Computed values

At the HSE06 level, tetragonal AsO$_{5}$Ta in P4/n, No. 85 shows a computed min. direct gap of 5.93 eV, a density ρ of 6.31 g/cc and an energy relative to competing phases of 41 meV/atom. At the r2SCAN level, the (001) facet of tetragonal As$_{2}$MgTeY$_{2}$ in P4/nmm, No. 129 shows a γ$_{surf}$ of 0.16 J/m^2. At the r2SCAN level, the (101) facet of orthorhombic N$_{2}$O$_{5}$Zr$_{4}$ in Amm2, No. 38 shows a γ$_{surf}$ of 0.98 J/m^2. According to r2SCAN+rVV10, monoclinic Al$_{6}$Cd$_{2}$Te$_{11}$ in C2, No. 5 has a formation enthalpy of -0.54 eV/atom. According to r2SCAN+U, Ga2Mo3O12 in P21/c has a bulk modulus B$_{0}$ of 27 GPa. At the r2SCAN level, orthorhombic Co$_{3}$Ga$_{5}$Ni$_{4}$ in Pmm2, No. 25 shows a density ρ of 8.92 g/cc, an energy relative to competing phases of 51 meV/atom, an atomization energy per atom of 4.18 eV/atom and a total DOS at the Fermi energy of 0.47 per eV per atom. When SrRuO3 (GdFeO3-type orthorhombic perovskite, Pnma) is measured, the saturation moment per atom is 0.32 μB (approximate). According to r2SCAN, hexagonal SRO in P$\bar{6}$m2, No. 187 has a net spin moment of 0.00 μB/atom. At the r2SCAN+rVV10 level, AlOF in Pnma shows a density ρ of 3.38 g/cc, an energy relative to competing phases of 45 meV/atom and an atomization energy per atom of 6.05 eV/atom. According to r2SCAN, trigonal zirconium ditelluride in P$\bar{3}$m1, No. 164 has a bulk modulus B$_{0}$ of 50 GPa. At the r2SCAN+D4 level, the (20$\bar{1}$) facet of alpha-gallium(II) telluride shows a γ$_{surf}$ of 0.11 J/m^2. According to HSE06, cubic CoScTe in F$\bar{4}$3m, No. 216 has a computed E$_{gap}$ of 1.29 eV. According to r2SCAN+U, tetragonal Co$_{7}$F$_{16}$Na in I422, No. 97 (remark: the magnetic order is undecided) has a net spin moment of 0.16 μB/atom. At the r2SCAN level, GeSi5N8 in Pm shows a mean atomic volume of 10.7 Å3/atom. At the HSE06 level, LiP3H2 in Cc shows a computed min. direct gap of 2.83 eV. At the r2SCAN level, the (110) facet of cubic ordered Mg$_{0.25}$Zn$_{0.75}$Te in P$\bar{4}$3m, No. 215 shows a γ$_{surf}$ of 0.32 J/m^2. At the r2SCAN level, orthorhombic CaO$_{4}$Ti$_{2}$ in Cmcm, No. 63 shows a formation enthalpy of -3.25 eV/atom. At the r2SCAN+U+rVV10 level, (H3O)PbFe5(HSO4)6(SO4)6 in P1 shows a computed min. direct gap of 2.08 eV. According to an optimally tuned hybrid (PBE-based), monoclinic GeO$_{6}$Ta$_{2}$ in Cc, No. 9 has an optimally tuned α$_{SR}$ of 30.8 % and a spread of the Wannier function used for tuning of 3.10 Å². At the r2SCAN level, tetragonal C$_{4}$MgSr in P4$_{2}$/nnm, No. 134 shows a net spin moment of 0.00 μB/atom. According to r2SCAN, the (10$\bar{1}$7) facet of rhombohedral CuLiSe$_{4}$Y$_{2}$ in R3m, No. 160 has a γ$_{surf}$ of 0.47 J/m^2. According to r2SCAN, CsV7O16 in P-4 has a density ρ of 3.67 g/cc, an atomization energy per atom of 5.83 eV/atom and a total DOS at the Fermi energy of 0.203 per eV per atom. At the r2SCAN level, a neutral $\mathrm{Va_{Se}}$ center in monoclinic BiLiSeSr$_{2}$ in P2$_{1}$/m, No. 11 shows a ΔM$_{tot}$ per vacancy of 0.00 μB. At the r2SCAN level, orthorhombic In$_{4}$LaNi in Cmcm, No. 63 shows a shear modulus μ of 36 GPa and a Young modulus of 93 GPa. According to r2SCAN+U, the (11$\bar{2}$) facet of monoclinic copper(I) vanadate in C2/c, No. 15 (on: cation) has a cation-site CO adsorption energy of -1.21 eV, a cation-site H$_{2}$O adsorption energy of -0.92 eV and a relative energy of adsorption ΔE$_{ad}$(CO) − ΔE$_{ad}$(H$_{2}$O) at a surface metal or metalloid ion of -0.29 eV. According to r2SCAN+rVV10, Ga2CrTe4 in P-3m1 (remark: the magnetic order is undecided) has a largest local moment of 3.59 μB, a saturation magnetisation μ_0M_s of 0.21 T, a magnitude of the spin polarisation P at the Fermi energy of 61 % and a ferromagnetic stabilization energy relative to the lowest competing magnetic order of 2 meV per magnetic atom. At the r2SCAN+rVV10 level, BaSnF4 in P4/nmm shows a formation enthalpy of -3.40 eV/atom. According to r2SCAN+rVV10, rhombohedral Ag$_{3}$LuS$_{6}$Sb$_{2}$ in R3, No. 146 has an energy relative to competing phases of 71 meV/atom. According to r2SCAN, orthorhombic CaGeLu$_{2}$Rh$_{2}$Si$_{2}$ in Cmcm, No. 63 has a shear modulus μ of 62 GPa and a Young modulus of 154 GPa. According to r2SCAN, tetragonal Lu$_{2}$O$_{8}$SSi in I$\bar{4}$m2, No. 119 has a formation enthalpy of -2.96 eV/atom. According to r2SCAN+U, PrBi8Fe7(BO3)16 in R-3 has a formation enthalpy of -2.19 eV/atom. In the lab, NaVO3 (Cc) shows a volume of 13.74 Å³/atom (diffraction). According to r2SCAN+rVV10, tetragonal sodium trioxovanadate(V) in P4mm, No. 99 has a mean atomic volume of 11.3 Å3/atom. According to r2SCAN, Mg2Ir5AlB2 in P4/mbm has a bulk modulus B$_{0}$ of 234 GPa.